Simulation summary

crystal	symmetry	case	method	remark	result	experimental value
SnPtS4	-	2D sheet, +1.2% biaxial strain in its plane	HSE06@PBE	-	calculated band gap Eg 2.16 eV	-
orthorhombic InGaAlSb3	Pmm2	-	revPBE+SOC	doubtful: the gap is so narrow that the bands may be crossed or inverted	calculated band gap Eg 0.05 eV	-
cubic AlVO3	Pm-3m	-	DFT-LDA	-	E_form -2.19 eV per atom	-
orthorhombic ScVPt2	Amm2	-	DFT (PBEsol)	-	E_form -0.72 eV per atom	-
orthorhombic Ba3Ti2PbO9	Cmmm	-	DFT (PBE)	-	cell volume per atom 14.1 Å^3/atom	-
rhombohedral NaBiPI	R3m	-	PET-OMat-S (machine-learned potential)	-	Hill shear modulus 15.83 GPa; E_VRH 40.21 GPa; single-crystal elastic constant C11 57.44 GPa; single-crystal elastic constant C12 19.09 GPa; single-crystal elastic constant C13 17.39 GPa; single-crystal elastic constant C33 42.65 GPa	-
cubic SrSnNbTiO6	F-43m	-	PET-OMAD-S (machine-learned potential)	-	cell volume per atom 12.4 Å^3/atom	-
monoclinic TaMo3N2	C2/m	-	PET-OMat-S (machine-learned potential)	-	lowest q = 0 optical phonon frequency ν_opt (minus sign if imaginary) 79.81 cm^-1	-
zinc blende cadmium selenide	F-43m	-	DFT (PBE)	-	calculated band gap Eg 0.49 eV	band gap = 1.7 eV (sphalerite, 300 K, direct)
hexagonal ordered TiSi0.5Ge0.5	P-6m2	-1.6% biaxial strain in the (0001) plane	optB88-vdW	-	cell volume per atom 17.5 Å^3/atom	-
trigonal NaTi2O3	P-3m1	-1.2% uniaxial strain along [11-20]	DFT-LDA	-	calculated band gap Eg 0.00 eV	-
trigonal AlIn2N3	P-3m1	-	PBE0	-	calculated band gap Eg 2.67 eV	-
corundum-type V2O3	R-3c	no spin	PBE+U	-	cell volume per atom 9.9 Å^3/atom	V2O3 (R-3c): volume = 9.91 Å³/atom (diffraction)
hexagonal TaVN2	P-6m2	-	PET-OMAD-S (machine-learned potential)	-	cell volume per atom 9.6 Å^3/atom	-
cubic PbSi3C4	P-43m	-	DFT (PBEsol)	-	E_form 0.30 eV per atom	-
Cu2InAlO4	P-3m1	-	DFT (PBE)	-	cell volume per atom 12.2 Å^3/atom	-